First-principles data

C54 titanium disilicide, +1.2% uniaxial strain along [010] | PET-MAD-S 1.6 (machine-learned potential) | volume: 14.0 Å³ per atom [measured: unstrained TiSi2 (Fddd): volume 14.14 Å³/atom (diffraction)]
CdCuAg in Imma, orthorhombic | MACE-MPA-0 (machine-learned potential) | lowest optical phonon at the zone centre (negative if imaginary): -39.98 cm⁻¹
CuH2OCl in Cmcm | MACE-MPA-0+D3(BJ) (machine-learned potential) | energy of formation: -0.84 eV per atom
Ti<sub>2</sub>MgP<sub>2</sub>Cl<sub>2</sub> in Cm, monoclinic | PET-OMat-S (machine-learned potential) | bulk modulus: 41 GPa
Hg<sub>3</sub>CdS<sub>3</sub>Te in P3m1, trigonal | Stillinger-Weber (force field) | bulk modulus: 58 GPa
AlScN<sub>2</sub> in Pna2<sub>1</sub>, orthorhombic | HSEsol | calculated band gap: 4.35 eV
rock salt scandium nitride in Fm-3m, cubic | LDA | shear modulus (Hill average): 171.5 GPa | Young's modulus (Hill average): 408.1 GPa | elastic constant C11: 442.5 GPa | elastic constant C12: 107.9 GPa | elastic constant C44: 174.3 GPa | Poisson's ratio (Hill average): 0.190
CaPdCl6 in R-3 | GGA-PBE | lowest optical phonon at the zone centre (negative if imaginary): 84.76 cm⁻¹
Zn<sub>3</sub>Cu<sub>3</sub>OS<sub>5</sub> in P3m1, trigonal, at 2 GPa | PBE+D3(BJ) | change in volume: -4.128 %
AlB<sub>2</sub>As<sub>3</sub> in P3m1, trigonal, +1.6% biaxial strain in the (0001) plane, other dimensions held | rVV10 | mean distance to the nearest neighbour: 2.235 Å | shortest distance from Al to its first shell of neighbours: 2.545 Å | longest distance from Al to its first shell of neighbours: 2.697 Å
GaScGeSiO<sub>7</sub> in P1, triclinic, -3% biaxial strain in the (001) plane | r²SCAN | mean electron mass: 0.49 electron masses
ZrTiH4 in C2/m, -1% biaxial strain in the (001) plane | GGA-PBEsol | density of states at the Fermi level: 0.268 states/eV per atom | energy relative to the unstrained cell: 0.788 meV/atom | mean in-plane stress, positive in tension: -1.528 GPa
ZrSiO<sub>4</sub> (zirconium silicate) in P-3m1, trigonal | WC | calculated band gap: 4.26 eV [measured: ZrSiO4 (phase not stated): band gap 6.5 eV (approximate)]
VSrGe<sub>2</sub>O<sub>7</sub> in Cmcm, orthorhombic | r²SCAN | net moment: 0.09 μB per atom
InCuOS in Pmm2, orthorhombic | MACE-MPA-0 (machine-learned potential) | lowest optical phonon at the zone centre (negative if imaginary): 42.38 cm⁻¹
Ga<sub>2</sub>In<sub>3</sub>N<sub>5</sub> in Cm, monoclinic, +0.75% uniaxial strain along [010] | LDA | calculated smallest direct gap: 0.298 eV
open-framework silicon (Si24) | GGA-PBEsol (remark: doubtful: it includes the strain energy of another functional's geometry) | energy relative to the C2/m structure: 21.90 meV/atom
Fe2CoPd in R3m, on the lattice of Fe2CoNi | GGA-PBE | mean distance to the nearest neighbour: 2.460 Å | mean distance from the Pd site to its 12 nearest neighbours: 2.563 Å
CuO (cupric oxide) in P4<sub>2</sub>/mmc, tetragonal | LDA | volume: 10.4 Å³ per atom [measured: CuO (C2/c): volume 10.11 Å³/atom (diffraction)]
SnGeSe<sub>4</sub>, sheet, -2.4% biaxial strain in its plane | SCAN (remark: doubtful: the gap is so narrow that the bands may be inverted) | hole mass (harmonic mean over directions): 0.320 m_e
Co<sub>3</sub>Pt<sub>4</sub>Fe in P-4m2, tetragonal, +1.5% biaxial strain in the (001) plane, other dimensions held | GGA-PBEsol | net moment: 1.17 μB per atom
TiWSi<sub>2</sub> in Pmc2<sub>1</sub>, orthorhombic | PET-OMat-S (machine-learned potential) | lowest optical phonon at the zone centre (negative if imaginary): 100.6 cm⁻¹
In<sub>2</sub>Sb<sub>2</sub>S<sub>3</sub>Te<sub>3</sub> in Cm, monoclinic | PET-OMat-S+D3(BJ) (machine-learned potential) | energy of formation: -0.33 eV per atom
GaB2Sb3 in Cc | RPBE | calculated band gap: 0.41 eV